Calculated properties

TiTaSiGe in Pmmm, -1% biaxial strain in the (001) plane / rev-vdW-DF2 / volume 15.8 Å³/atom
CuInS2 in P3m1 / PET-MAD-S 1.6+D3(BJ) (machine-learned potential) / volume 20.9 Å³/atom; vs experimental value: CuInS2 (I-42d): volume 21.20 Å³/atom (diffraction)
Ba3HfZr2O9 in Cmmm / DFT (r2SCAN) / volume 14.7 Å³/atom
TaNbRu5Pt in Pmm2, -1% biaxial strain in the (001) plane / MACE-MPA-0 (machine-learned potential) / volume 15.0 Å³/atom